First-principles data

Crystal & Symmetry & Case & Functional & Remark & Result & measured \\
\hline
Pb$_{2}$LaTaO$_{6}$ & C2/m, No. 12 & - & MACE-MPA-0 (machine-learned potential) & - & shear modulus (Hill average) 36.42 GPa; Young's modulus (Hill average) 97.93 GPa; Poisson's ratio (Hill average) 0.344; longitudinal speed of sound in a polycrystal 4.198 km/s; transverse speed of sound in a polycrystal 2.045 km/s; elastic Debye temperature 272.4 K & - \\
orthorhombic cesium lead bromide & - & [001] axis strained by +2%, remaining dimensions unchanged & MACE-MPA-0 (machine-learned potential) & - & energy relative to the unstrained cell 0.879 meV/atom; uniaxial stress, positive in tension 0.337 GPa & - \\
Mg$_{3}$CoAu$_{2}$ & P4/mmm, No. 123 & - & DFT-PBEsol & - & elastic constant C33 115.0 GPa; elastic constant C44 65.41 GPa; Poisson's ratio (Hill average) 0.320; longitudinal speed of sound in a polycrystal 4.071 km/s; transverse speed of sound in a polycrystal 2.095 km/s; elastic Debye temperature 277.8 K & - \\
HfFeAl$_{5}$ & P4/mmm, No. 123 & under 10 GPa & PET-OMAD-S (machine-learned potential) & - & volume 14.6 Å³ per atom & - \\
TlPbGeO$_{3}$F & P$\bar{6}$m2, No. 187 & - & QSGW & - & calculated band gap 4.76 eV & - \\
niobium diselenide & P4$_{2}$/mnm, No. 136 & - & rSCAN & - & density of states within about 0.2 eV of the Fermi level 0.549 states/eV per atom & - \\
CuGeF4 & C2/c & at 3 GPa & DFT-r2SCAN & - & longest distance from F to its first shell of neighbours 2.253 Å; change in volume -6.892 % & - \\
Cs2NaSbClF5 & I4mm & - & DFT-HSE06 & - & calculated smallest direct gap 5.181 eV & - \\
BaPdSn$_{2}$ & Pnma, No. 62 & - & DFT-r2SCAN & - & density of states within about 0.4 eV of the Fermi level 0.394 states/eV per atom; energy relative to the Cmcm structure 118.5 meV/atom & - \\
CsKS & Pnma, No. 62 & - & PET-OMat-S+D3(BJ) (machine-learned potential) & - & formation energy -1.18 eV per atom & - \\
TiZr3C3 & R3m & - & DFT-r2SCAN & - & calculated band gap 0.00 eV & - \\
Hf$_{2}$AlO$_{5}$ & Cmcm, No. 63 & - & DFT-HSE06 & - & density of states within about 0.4 eV of the Fermi level 0.142 states/eV per atom & - \\
Mg2ZnBN3 & P63/mmc & -1.5% biaxial strain in the (0001) plane & DD-PBE0 & - & calculated smallest direct gap 2.494 eV & - \\
CaBiSe2Br & C2/m & - & DFT-r2SCAN & - & electron effective mass 0.32 electron masses & - \\
LiTiRhGe & F-43m & - & DFT-HSE06 & - & calculated band gap 1.91 eV & - \\
Cr2MoAu12 & I4/m & - & MVS & - & density of states within about 0.4 eV of the Fermi level 0.466 states/eV per atom; spin polarisation near the Fermi level 37.50 %; largest spin moment on one atom 3.869 μB & - \\
La2Cu2AlInGa4 & Pmm2 & on the lattice of La2Au2AlInGa4 & DFT-HSE06 & - & calculated band gap 0.00 eV & - \\
LaSeH & P$\bar{6}$m2, No. 187 & - & DFT-PBEsol & - & electron effective mass 0.32 electron masses & - \\
carbonyl sulfide & R3m, No. 160 & - & DFT (LDA) & without LO-TO splitting & highest zone-center phonon 2035 cm⁻¹ & COS (R3m): highest zone-centre phonon = 2004 cm⁻¹ (film, 65 K, infrared transmission at normal incidence) \\
Ta$_{2}$GaCl$_{6}$ & C2/m, No. 12 & biaxially strained by -1% in the (001) plane & r2SCAN+rVV10 & - & volume 22.7 Å³ per atom & - \\
WMo$_{2}$Co & R$\bar{3}$m, No. 166 & - & MVS & - & magnetic moment 0.37 μB per atom & - \\
In5GaNAs5 & Cm & at 4 GPa & DFT-r2SCAN & - & calculated band gap 0.00 eV & - \\
BaIn$_{4}$P$_{2}$ & C2/m, No. 12 & - & PET-OMAD-S (machine-learned potential) & - & lowest optical phonon at the zone centre (negative if imaginary) 41.33 cm⁻¹ & - \\
Ir$_{3}$Ge & Pm$\bar{3}$m, No. 221 & - & DFT-PBEsol & - & density of states within about 0.2 eV of the Fermi level 1.041 states/eV per atom; mean Fermi velocity 2.722 10⁵ m/s; shear modulus (Hill average) 127.8 GPa; Young's modulus (Hill average) 336.8 GPa; elastic constant C11 427.4 GPa; elastic constant C12 248.6 GPa & - \\
Y$_{2}$Pd$_{4}$In$_{3}$ & P$\bar{3}$m1, No. 164 & - & DFT-r2SCAN & - & density of states within about 0.2 eV of the Fermi level 0.417 states/eV per atom & - \\
Sn2As2Se5 & P-3m1 & +4.5% shear strain between [1-100] and [0001] & r2SCAN+D3(BJ) & - & energy relative to the unstrained cell 2.526 meV/atom; shear stress 0.502 GPa & - \\
LaSc$_{3}$As$_{4}$Te$_{4}$ & Pm, No. 6 & - & M08-SO & doubtful & calculated smallest direct gap 2.236 eV & - \\
Mg$_{2}$Pb$_{3}$GeSn$_{2}$S$_{8}$ & C2/m, No. 12 & fixed Mg$_{2}$Pb$_{3}$GeSn$_{2}$Se$_{8}$ cell & DFT-HSE06 & - & calculated smallest direct gap 0.887 eV & - \\
Zr$_{3}$Ga$_{3}$Al$_{2}$ & Pmmm, No. 47 & - & mBEEF & - & calculated band gap 0.00 eV & - \\
Cd3HgS2Te2 & Pmm2 & - & Stillinger-Weber (force field) & - & bulk modulus 49 GPa & - \\
Pb2CdBeS4 & P3m1 & on the lattice of Pb2CdBeSe4 & WC & - & electron effective mass 0.92 electron masses & - \\
CaZn & Pm$\bar{3}$m, No. 221 & - & DFT-r2SCAN & - & density of states within about 0.2 eV of the Fermi level 0.622 states/eV per atom; mean Fermi velocity 7.046 10⁵ m/s; shear modulus (Hill average) 24.98 GPa; Young's modulus (Hill average) 61.18 GPa; elastic constant C11 58.79 GPa; elastic constant C12 26.14 GPa & - \\